Simulation summary

At the BLYP level, TiLa2SrO6 in R32 shows a V/N of 18.6 Å³/atom.

According to PET-OMAD-S (machine-learned potential), Al7Cu3Ir2Ru2 in P4mm (under biaxial strain of +2.4% in the (100) plane) has a V/N of 13.4 Å³/atom.

At the DFT (PBE) level, bcc Sn shows a V/N of 28.5 Å³/atom. In experiments on Sn (I41/amd), the volume is 27.06 Å³/atom (298 K, diffraction).

According to DFT (PBEsol), Ti2CaBaO6 in Fm-3m (under biaxial strain of +3% in the (110) plane) has a V/N of 12.5 Å³/atom.

At the rigid-ion Morse (force field) level, Si2GeO6 in C222 shows a V/N of 14.9 Å³/atom.

According to vdW-DF-cx+U, TiSrO3 in R3m (remark: doubtful) has a V/N of 12.1 Å³/atom. Experiment gives TiSrO3 (Pm-3m) a volume of 11.85 Å³/atom (diffraction).

According to DFT (r2SCAN), RbKH4N2 in Pm has a V/N of 14.2 Å³/atom.

At the r2SCAN+D3(BJ) level, NbHf3S8 in P2/m (under uniaxial strain of -1.5% in the [010] direction) shows a V/N of 21.2 Å³/atom.

According to DFT (PBE), Sc2CdS4 in Fd-3m has a V/N of 22.7 Å³/atom.

At the PBE+U level, EuRh3Ge2 in Imma shows a V/N of 17.8 Å³/atom.

At the DFT (PBEsol) level, Mn2FeTe3 in R-3c (remark: doubtful) shows a V/N of 19.0 Å³/atom.

According to DFT (PBE), LaNi2As2 in P4/nmm has a V/N of 17.3 Å³/atom.